Formula  Space group  System  Functional  Volume per atom [A^3/atom]  experiment
CuVOTe  No. 129  -0.5% equibiaxial strain in (001)  DFT-PBEsol  15.1  -
B₂S₂Te  No. 109  -  DFT-PBEsol  16.4  -
Sn₂AsBr  No. 38  at a pressure of 0.5 GPa  DFT (LDA)  25.2  -
Lu₂O₃  No. 148  -  r2SCAN+D3(BJ)  14.3  Lu2O3 (I213): volume = 14.02 Å³/atom (diffraction)